| Compound | Symmetry | Case | Functional | Computed VBM–CBM gap [eV] | lab value |
|---|---|---|---|---|---|
| yttrium titanium oxysulfide (Y2Ti2O5S2) | I4/mmm, no. 139 | (101) slab, slab thickness = 7.4 Å | HSE06 | 2.41 | bulk Y2Ti2O5S2 (Ruddlesden-Popper type layered perovskite, tetragonal, I4/mmm): band gap 1.9 eV (powder, UV-vis diffuse reflectance spectroscopy) |
| Ba2AuCu | Fm-3m, no. 225 | (110) slab, slab thickness = 5.5 Å | HSE06 | 0.00 | - |
| Pt5GeP | P4/mmm, no. 123 | - | HSEsol | 0.00 | - |
| PbSnSSe | Cm, no. 8 | (010) slab, slab thickness = 10.6 Å | GAM | 0.90 | - |